InAuPdAg [P3m1] by DFT-PBEsol (remark: without LO-TO splitting) => highest Γ-point phonon frequency 193 cm^-1
rutile tin dioxide by DFT-PBEsol => bulk modulus 190 GPa; vs measured: bulk modulus 218 GPa (rutile, K' assumed 7)
hexagonal close-packed magnesium, +3% isotropic strain within the (0001) plane by PET-OMAD-S (machine-learned potential) => volume 23.4 Å3/atom; vs measured: unstrained Mg (P63/mmc): volume 23.79 Å³/atom (diffraction)
Ca2AsBr [R-3m] by WC => reciprocal of the direction-averaged inverse hole effective mass 0.545 m0
Al3 Rh1 [Pm-3m] by DFT-r2SCAN => intrinsic resistivity at 300 K 12.0 μΩ-cm
AuCu3-type YIn3, at 4 GPa by DFT-PBEsol => a 4.483 Å, density ρ 7.989 g/cc, mean nearest-neighbor separation 3.170 Å, shortest In–neighbor distance in the first coordination shell 3.170 Å, first-shell In bond distance (max.) 3.170 Å, ΔV/V -5.347 %; vs measured: YIn3 (Pm-3m) at ambient pressure: a = 4.593 Å
B1 calcium selenide, uniaxial strain ε = +2.25% along [001] by DFT-PBEsol => computed band gap E_g 1.91 eV; vs measured: unstrained CaSe (NaCl type, Fm-3m): band gap 3.85 eV (single crystal, 2 K, indirect, X conduction band to Γ valence band)
N2 Ti3 Zr1 [Amm2] by PBE+SOC => computed band gap E_g 0.00 eV